DFT results

formula	space group	system	experiment	theory	remark	result
delafossite AgAlO$_2$	#166	uniaxial strain ∥ [0001]: -2.4%	-	PBE+D3	-	calculated E$_g$ (direct) 2.895 eV
double perovskite Ba$_2$CoO$_6$W	-	-	saturation moment per atom = 0.21 μB (in a saturating field, 1.6 K, pulsed-field magnetization)	DFT-PBEsol	-	magnetic moment per atom 0.30 μB per atom
MgZnO2	P3m1	-	-	AM05	-	reciprocal of the direction-averaged inverse hole effective mass 0.851 m_e
Mg$_4$SeTe$_3$	#156	-	-	DFT-PBE	-	calculated band gap 1.95 eV
GeO$_8$Si$_3$	#65	uniaxial strain ∥ [010]: -1.5%	-	DFT-PBE	-	reciprocal of the direction-averaged inverse hole effective mass 1.281 m_e; total energy per atom referenced to zero strain 3.152 meV atom⁻¹; uniaxial stress (+ tensile, − compressive) -7.596 GPa
rock-salt YS	Fm-3m	-	density = 4.95 g/cm³, a = 5.49 Å	DFT-PBE	-	mass per unit volume 4.754 g/cm³; mean nearest-neighbour distance 2.764 angstrom; lattice parameter along the a axis 5.529 angstrom; average of the 6 shortest interatomic distances from the Y site 2.764 angstrom
MoSi$_4$Ti$_2$V	#25	-	-	DFT-PBE	-	density of states within about 0.2 eV of the Fermi energy 0.595 states/eV per atom
PdTh$_2$	#140	with the lattice vectors of Th$_2$Cu	unstrained PdTh2 (C16, I4/mcm): band gap = 0 eV (a metal, no gap)	r2SCAN+SOC	-	calculated band gap 0.00 eV
AlCa$_2$O$_6$Ta	#87	at a pressure of 4 GPa	-	DFT (LDA)	doubtful	reciprocal of the direction-averaged inverse hole effective mass 1.924 m_e
InTe	#187	(0001) plane strained biaxially by -1.5%	unstrained InTe (tetragonal TlSe-type, I4/mcm): band gap = 0.4 eV (77 K, scanning tunnelling spectroscopy)	PBE0	-	calculated band gap 1.72 eV
H$_2$LaNiSn	#194	uniaxial strain ∥ [0001]: +3%	-	DFT (r2SCAN)	-	volume per atom 15.1 Å3/atom
gamma-ClCu	-	initialized in the R3m phase	bulk modulus = 39.3 GPa (sphalerite)	DFT-PBEsol	-	bulk elastic modulus 63 GPa
O$_9$Pb$_3$Sn$_2$Ti	#6	(001) plane strained biaxially by +1.6%	-	AM05	-	m$_e$* 0.46 m_e
BrINi	#160	(0001) plane strained biaxially by -1%	-	DFT (LDA)	-	largest single-site spin moment (m$_{max}$) 1.188 Bohr magnetons
AuIrMo$_6$	#200	-	-	DFT-PBE	-	bulk elastic modulus 253 GPa
AuGaSeTe	P3m1	at 2 GPa	-	DFT-PBEsol	-	density of states within about 0.2 eV of the Fermi energy 0.204 states/eV per atom; mean Fermi velocity ⟨v$_F$⟩ 3.121 10⁵ m/s
HfZrS4	-	sheet, -1% biaxial strain in its plane	-	PET-MAD-S 1.6 (machine-learned potential)	-	total energy per atom referenced to zero strain 2.192 meV atom⁻¹; avg. in-plane σ$_{2D}$ (tension > 0) -0.913 N/m
AsFeNa	#129	uniaxial strain ∥ [001]: +2%	unstrained AsFeNa (P4/nmm): highest zone-centre phonon = 281 cm⁻¹ (single crystal, polarised Raman scattering)	DFT (r2SCAN)	doubtful; without LO-TO splitting	highest Γ-point phonon frequency 307 cm⁻¹
Ba3HfZr2O9	Cmmm	+1.5% biaxial strain in the (001) plane	-	PET-OMAD-S (machine-learned potential)	-	volume per atom 14.9 Å3/atom
Ge$_2$Hf$_2$NiPt	#115	(001) plane strained biaxially by -1%	-	DFT-PBE	-	volume per atom 18.0 Å3/atom
GeSSnTe	#123	at a pressure of 4 GPa	-	vdW-DF-C09	-	volume per atom 24.7 Å3/atom
Ga$_2$NbSc	#25	-	-	DFT (r2SCAN)	-	calculated band gap 0.00 eV
AgCd	#123	-	AgCd (Pm-3m): volume = 18.46 Å³/atom (diffraction)	DFT (r2SCAN)	doubtful: it relaxed to a cell whose proportions differ from the given one's by over 8%	volume per atom 18.8 Å3/atom
KO$_6$ScTi$_2$	#123	-	-	MACE-MPA-0 (machine-learned potential)	-	formation energy per atom -2.93 eV atom⁻¹
Hg2SSe	Cc	-	-	Stillinger-Weber (force field)	-	polycrystalline shear modulus in the Voigt-Reuss-Hill approximation 21.29 GPa; modulus of elasticity (Hill average) 57.06 GPa; highest Γ-point phonon frequency of the simulation cell 338.0 cm⁻¹; ΔE vs. Pmc21 order 1.912 meV atom⁻¹; VRH Poisson's ratio 0.340; polycrystalline longitudinal elastic wave velocity v$_l$ 3.312 km s⁻¹
InGaN2	Pmc21	-0.75% uniaxial strain along [010]	-	PET-MAD-S 1.6 (machine-learned potential)	-	volume per atom 13.3 Å3/atom
Ag$_2$AuSn	#225	with the lattice vectors of Ag$_2$NiSn	-	DFT (LDA)	-	density of states within about 0.2 eV of the Fermi energy 0.218 states/eV per atom; mean Fermi velocity ⟨v$_F$⟩ 12.14 10⁵ m/s
B2NP	R3m	-	-	DFT (LDA)	-	lowest zone-center optical phonon frequency (negative if imaginary) 291.0 cm⁻¹
palladium bismuth aluminum bromide (Pd3Bi2AlBr2)	I-4m2	-	-	PBE+D3(BJ)	-	volume per atom 22.8 Å3/atom
O$_4$TiW	#65	-	-	rVV10	-	density of states within about 0.2 eV of the Fermi energy 0.594 states/eV per atom
AsGa$_6$P$_5$	#25	(100) plane strained biaxially by -0.8%	-	GFN1-xTB (tight binding)	-	total energy per atom referenced to zero strain 1.209 meV atom⁻¹; mean biaxial stress (tension positive) -1.080 GPa
Cd$_2$IP	-	ultrathin sheet	-	rSCAN	-	electron affinity 3.61 eV